Computed values

Sc2GaSn3, (001) film, about 8 Å thick (on the ordered crystal's own axes) by DFT-LDA -> calculated electronic band gap 0.0 eV
rhombohedral CaTaN2 (10-10) (R-3m, no. 166), 5.4-Å-thick slab by rev-vdW-DF2 -> calculated electronic band gap 0.0 eV
HfSeTe (Pm), sheet, 1 layer by HSE12s (remark: doubtful) -> calculated electronic band gap 0.3 eV
TaCrAlC, (10-10) film, about 8 Å thick (on the ordered crystal's own axes), with Si for the outermost Al by HSE06 hybrid DFT -> calculated electronic band gap 0.0 eV
tetragonal Pb4CdS5 (100) (I4/m, no. 87), 9.2-Å-thick slab by HISS -> calculated electronic band gap 1.9 eV
tetragonal BaAgSb (I41md, no. 109) by HSE06 hybrid DFT -> calculated electronic band gap 0.7 eV
tetragonal SrTiN2 (P4/nmm, no. 129) by GGA-PBEsol -> calculated electronic band gap 0.7 eV [experiment: band gap 1.63 eV (polycrystal, optical absorption edge)]
orthorhombic Ge2STe (Pmc21, no. 26) by HISS -> calculated electronic band gap 1.2 eV
rhombohedral MgZr2N (11-20) (R3m, no. 160), 9.8-Å-thick slab by HSE06 hybrid DFT -> calculated electronic band gap 0.0 eV
Y5Cu4Ga (P4/mmm) by r2SCAN meta-GGA -> calculated electronic band gap 0.0 eV
monoclinic SrCa3SiGe (Pm, no. 6) by HSE06 hybrid DFT -> calculated electronic band gap 0.8 eV
cubic Y2CuGa (110) (Fm-3m, no. 225), 12.3-Å-thick slab by HSE06 hybrid DFT -> calculated electronic band gap 0.0 eV
rhombohedral PbSnO3 (11-20) (R-3c, no. 167), 8.7-Å-thick slab by r2SCAN meta-GGA -> calculated electronic band gap 1.8 eV [experiment: bulk PbSnO3 (Fd-3m): band gap 2.8 eV (powder, UV-vis diffuse reflectance)]
monoclinic TaMo (C2/m, no. 12) by HISS -> calculated electronic band gap 0.0 eV
MgCdTe2 (Pmn21), (110) surface, 11.9 Å film by HISS -> calculated electronic band gap 2.9 eV
monoclinic Hf4PdPtNi2Si4 (Pm, no. 6) by r2SCAN meta-GGA -> calculated electronic band gap 0.7 eV